PBE+D3(BJ) predicts that a two-dimensional structure of copper monoselenide (P4/nmm, #129) (number of layers: 3) has a work function of 5.50 eV. SevenNet-l3i5+D3(BJ) (machine-learned potential) gives Te at the Se position (TeSe) (site 2 of 2) in WSSe (P-6m2, #187) (1 in every 16 substituted) a substitution energy of 0.95 eV. DFT-r2SCAN gives the (100) facet of SrSnP (P4/nmm, #129) (film thickness 10.8 Å) a calculated band gap of 0.00 eV. Experiment gives bulk SrSnP (P4/nmm) a band gap of 0 eV (a metal, no gap). PBE+U gives the (001) surface of ZrTiO4 (P21212) (11.4 Å film) an electron affinity of 1.95 eV. DFT-PBEsol predicts that the (100) facet of θ-aluminum oxide (film thickness 17.4 Å) has a calculated band gap of 4.09 eV. Experiment gives bulk Al2O3 (θ, C2/m) a band gap of 7.4 eV. DFT-PBEsol gives GeSi₁₁ (Cm, #8) a lattice constant a of 14.34 Å, a lattice constant b of 3.848 Å and a lattice constant c of 9.202 Å. GFN1-xTB (tight binding) predicts that In2AlGaN4 (P3m1) has a volume of 14.9 Å³/atom. PBE+D3(BJ) predicts that a two-dimensional structure of InAl₂GaSe₆ (Cm, #8) (1 monolayer) (remark: doubtful) has an ionization energy of 5.67 eV. RPBE gives the (11-20) facet of BiRuO₃ (R3c, #161) (film thickness 11.6 Å) (remark: doubtful: it includes the strain energy of another functional's geometry) a surface energy of 0.77 J/m2. PET-OMAD-S (machine-learned potential) predicts that the (0001) surface of Ru3Ga (P63/mmc) (6.5 Å film) has a surface energy of 1.98 J/m2. DFT-r2SCAN predicts that the (100) facet of KLaTi₂O₆ (I-42m, #121) (film thickness 8.2 Å) has an electron affinity of 3.65 eV. SCAN gives the (010) surface of orthorhombic Ag2SO4 (Fddd) (14.2 Å film) an ionization energy of 6.39 eV.